First-principles data

1. tetragonal Ba1 Mn2 O6 Sr1 in P4/mmm: DFT (PBEsol) (remark: not the ground state) volume 11.4 Å³/atom
2. orthorhombic ordered Sn1.5Ge0.5Pb in Imm2: PET-MAD-S 1.6 (machine-learned potential) volume 35.4 Å³/atom
3. rhombohedral bismuth oxide (Bi2O3) in R-3c: DFT (r2SCAN) volume 16.2 Å³/atom; vs observed: Bi2O3 (P-421c): volume 16.88 Å³/atom (diffraction)
4. Hf4Mo2BN in P-3m1, at 8 GPa: DFT (PBE) lattice constant a 3.148 Å, lattice constant c 14.34 Å, density 12.57 g/cm³, mean distance to the nearest neighbour 2.427 Å, shortest distance from B to its first shell of neighbours 2.330 Å, longest distance from B to its first shell of neighbours 2.330 Å